DFT results

TaMoC2(100) slab [Imm2, no. 44], film thickness 5.9 Å / DFT-PBEsol / electronic DOS in a window of about ±0.2 eV centered on the Fermi energy: 0.503 states/eV per atom
tetragonal SnO, neutral missing tin atom, 32-atom supercell at +0.5% equibiaxial strain parallel to (001), O-rich growth conditions / SevenNet-l3i5 (machine-learned potential) (remark: doubtful: it includes the strain energy of another functional's geometry) / ΔEf: -1.17 eV
Ti2PBr [P-6m2, no. 187] / SevenNet-l3i5 (machine-learned potential) / formation enthalpy: -0.87 eV/atom
W4Mo [Fmmm], (010) surface, 8.9 Å film / SevenNet-l3i5 (machine-learned potential) / surface energy σ: 3.07 J m-2
CdHgSSe [R3m, no. 160] / DFT-HSE06 / theoretical smallest valence-to-conduction band gap at the same k-point: 0.615 eV
TiZrPTe2, neutral Te vacancy (next to 3 Ti) in a sheet, 35-atom cell, from the pure elements / DFT-PBE (remark: doubtful: it includes the strain energy of another functional's geometry) / ΔEf: 1.58 eV
Pt3Au2Ag(010) slab [Amm2, no. 38], film thickness 6.9 Å / BLYP (remark: doubtful: it includes the strain energy of another functional's geometry) / surface energy σ: 0.91 J m-2
Hf3S4Se2 [C2/m, no. 12], two-dimensional structure, 1L / rev-vdW-DF2 (remark: doubtful: it includes the strain energy of another functional's geometry) / formation enthalpy: -1.59 eV/atom
Rh [Fm-3m], (111) surface, 19.7 Å film / revPBE / theoretical band gap: 0.00 eV; vs experiment: bulk Rh (Fm-3m): band gap 0 eV (a metal, no gap)
L12 Ag3Au [Pm-3m] / DFT-r2SCAN / electronic DOS in a window of about ±0.4 eV centered on the Fermi energy: 0.254 states/eV per atom
2H-ZnSe(10-10) slab, film thickness 7.0 Å / HSE06@PBE / theoretical smallest valence-to-conduction band gap at the same k-point: 2.852 eV; vs experiment: bulk ZnSe (wurtzite, P63mc): band gap 2.8 eV
AgCoAl(100) slab [I4mm, no. 107], film thickness 7.2 Å / RPBE / electronic DOS in a window of about ±0.2 eV centered on the Fermi energy: 0.988 states/eV per atom